Simulation summary

ZnMoO4 (P2_1/c, No. 14), (001)-plane biaxial strain: -1%
functional: HSE06 hybrid DFT
calculated band-gap energy: 5.80 eV
experiment: unstrained ZnMoO4 (P2/c): band gap = 3.17 eV (powder, diffuse reflectance)

L21 MnCo2Al, (111)-plane biaxial strain: +1.2%
functional: PBEsol+SOC
calculated band-gap energy: 0.00 eV

rock-salt GaP (Fm-3m, No. 225)
functional: HSE12s
near-Fermi-level density of states (DOS, window half-width ≈ 0.2 eV): 0.436 states/eV per atom
average Fermi velocity: 9.686 10⁵ m/s

P2O2S (P-3m1, No. 164)
functional: r2SCAN meta-GGA
near-Fermi-level density of states (DOS, window half-width ≈ 0.2 eV): 0.171 states/eV per atom

MgZnO2 (P3m1), 3 + 3 superlattice
functional: PBEsol+D3(BJ)
calculated band-gap energy: 1.60 eV
experiment: Mg0.5Zn0.5O (alloy): band gap = 4.5 eV (film)

YScIn2N4 (C2/m, No. 12)
functional: r2SCAN meta-GGA
formation energy: -0.98 eV atom⁻¹

Au2HPS4 (P1, No. 1)
functional: HSE06 hybrid DFT
calculated Eg^dir: 2.752 eV

Ba2Cu2Cd2S5 (C2/m, No. 12), +1% axial strain in the [001] direction
functional: r2SCAN+rVV10
strain energy: 0.468 meV/atom
uniaxial stress σ (positive in tension): 0.648 GPa

B1 InN, -1.5% axial strain in the [110] direction
functional: r2SCAN meta-GGA
mean atomic volume: 12.5 Å³ per atom
experiment: unstrained InN (P63mc): volume = 15.39 Å³/atom (diffraction)

Ge5C3 (Cm, No. 8), (001)-plane biaxial strain: +2%
functional: r2SCAN meta-GGA
near-Fermi-level density of states (DOS, window half-width ≈ 0.2 eV): 0.069 states/eV per atom
strain energy: 8.633 meV/atom
mean in-plane stress (negative in compression): 4.707 GPa

ZnSiN2 (R3m), at 10 GPa
functional: SevenNet-l3i5+D3(BJ) (machine-learned potential)
mean atomic volume: 10.0 Å³ per atom

ordered CdS0.8Te0.2 (R3m, No. 160)
functional: PBE0
calculated band-gap energy: 1.29 eV
experiment: CdS0.8Te0.2 (alloy, wurtzite, P63mc): optical gap = 2.0 eV (film, direct allowed transition, optical transmission)

Rb2GeF4Br2 (I4/mmm, No. 139), (100) biaxial strain, ε∥ = +2.25%, ε⊥ = 0
functional: DFT (PBEsol)
remark: without LO-TO splitting
maximum zone-center phonon frequency (no LO-TO splitting): 549 cm^-1

Ti3Ru2Zn (P4/mmm, No. 123)
functional: r2SCAN meta-GGA
mean atomic volume: 14.7 Å³ per atom

Zr4Si2CN (P-3m1, No. 164), (0001)-plane biaxial strain: -2.25%
functional: DFT (PBEsol)
remark: without LO-TO splitting
maximum zone-center phonon frequency (no LO-TO splitting): 602 cm^-1

SrNa2SiTe4 (I-42m)
functional: r2SCAN meta-GGA
formation energy: -0.97 eV atom⁻¹

Ca2IrZn6 (P-3m1, No. 164)
functional: DFT (PBEsol)
ρ(300 K): 19.1 μΩ·cm

SrCaCdAsSb (Cmc2_1, No. 36), +1% axial strain in the [100] direction
functional: r2SCAN meta-GGA
strain energy: 0.705 meV/atom
uniaxial stress σ (positive in tension): 0.762 GPa

TaNb3AsSb3 (Pmm2)
functional: DFT (PBEsol)
remark: without LO-TO splitting
maximum zone-center phonon frequency (no LO-TO splitting): 251 cm^-1

Ta2Ti4CN2 (C2, No. 5)
functional: r2SCAN meta-GGA
mean atomic volume: 12.8 Å³ per atom

GaNbO4 (F-43m, No. 216)
functional: WC
lowest q = 0 optical phonon frequency ν_opt (minus sign if imaginary): -33.94 cm^-1

Na2In2OSe3 (C2, No. 5)
functional: MACE-MPA-0+D3(BJ) (machine-learned potential)
mean atomic volume: 24.4 Å³ per atom

Ag3NbSe4 (P-43m)
functional: LAK
calculated Eg^dir: 2.021 eV

BaMgZn (P4/nmm, No. 129)
functional: r2SCAN+rVV10
mean atomic volume: 30.8 Å³ per atom

YPt3Ga4 (P4/mmm, No. 123)
functional: r2SCAN meta-GGA
near-Fermi-level density of states (DOS, window half-width ≈ 0.2 eV): 0.439 states/eV per atom

Ba4MgTe5 (R-3m, No. 166)
functional: HSE06 hybrid DFT
calculated band-gap energy: 2.15 eV

Nb (Fddd, No. 70)
functional: DFT (PBEsol)
mean atomic volume: 17.8 Å³ per atom
experiment: Nb (Im-3m): volume = 18.07 Å³/atom (diffraction)

Sr8Co3Ru (Pm-3m, No. 221)
functional: r2SCAN meta-GGA
near-Fermi-level density of states (DOS, window half-width ≈ 0.4 eV): 0.987 states/eV per atom
spin polarization near the Fermi level: -44.40 %
largest on-site spin moment: 2.018 μB

ordered Si0.125Ge0.875 (P-4m2, No. 115)
functional: r2SCAN meta-GGA
mean atomic volume: 22.4 Å³ per atom

RbGaTe2 (I4/mcm, No. 140)
functional: r2SCAN meta-GGA
calculated Eg^dir: 1.443 eV

AlBP2 (P3m1)
functional: r2SCAN meta-GGA
lowest q = 0 optical phonon frequency ν_opt (minus sign if imaginary): 138.5 cm^-1
lattice thermal conductivity at 300 K, averaged over x, y and z: 58.73 W m⁻¹ K⁻¹
300 K lattice thermal conductivity (LTC) transverse to the c axis: 59.62 W m⁻¹ K⁻¹
κL,c(300 K): 56.95 W m⁻¹ K⁻¹
Tr(κL)/3 at 300 K with zero isotopic mass variance: 59.55 W m⁻¹ K⁻¹

LaRhTe (F-43m, No. 216)
functional: DFT (PBEsol)
remark: doubtful
static relative permittivity: 23.0